[PBE+D3(BJ)] HgSiCS in P3m1: V/N = 16 Å^3/atom
[PET-MAD-S 1.6 (machine-learned potential)] magnesium oxide MgO in P42/mnm, tetragonal: V/N = 12 Å^3/atom [experiment: MgO (Fm-3m): volume 9.44 Å³/atom (diffraction)]